Within PET-MAD-S 1.6 (machine-learned potential), Zr2NbV2Re in C2/m (remark: without LO-TO splitting) is found to have a highest-frequency Γ mode without LO–TO splitting of 280 cm-1.
ordered Hf0.5Ti0.5C in P4/mmm, #123 was studied in DFT-PBEsol (remark: without LO-TO splitting), where its highest-frequency Γ mode without LO–TO splitting equals 650 cm-1.
ordered Al1.5Ga0.5O3 in R3, #146 (at 12 GPa) was studied in DFT-PBEsol (remark: without LO-TO splitting), where its highest-frequency Γ mode without LO–TO splitting equals 772 cm-1.
Within r2SCAN+D3(BJ)-ATM, tetragonal perovskite KNbO3 (-2.25% axial strain in the [110] direction) (remark: without LO-TO splitting) is found to have a highest-frequency Γ mode without LO–TO splitting of 633 cm-1. As measured, unstrained KNbO3 (orthorhombic perovskite, Amm2) has a highest zone-centre phonon of 600 cm⁻¹ (ceramic, 300 K, Raman).
Within DFT-PBE, ordered Mg0.5Zn0.5O in R-3m, #166 (+1.5% axial strain in the [0001] direction) (remark: without LO-TO splitting) is found to have a highest-frequency Γ mode without LO–TO splitting of 515 cm-1.
Within MACE-MPA-0 (machine-learned potential), AlIrRuTi in P4mm, #99 (remark: without LO-TO splitting) is found to have a highest-frequency Γ mode without LO–TO splitting of 367 cm-1.
ordered Ta0.5Nb0.5P in P-6m2, #187 was studied in PET-OMat-S (machine-learned potential) (remark: without LO-TO splitting), where its highest-frequency Γ mode without LO–TO splitting equals 407 cm-1.
Within DFT-PBEsol, cubic Ag2O in Pn-3m (-1.5% biaxial strain in the (001) plane, other dimensions held) (remark: without LO-TO splitting) is found to have a highest-frequency Γ mode without LO–TO splitting of 599 cm-1. In the lab, unstrained Ag2O (Pn-3m) shows a highest zone-centre phonon of 540 cm⁻¹ (powder, 300 K, far-infrared absorption).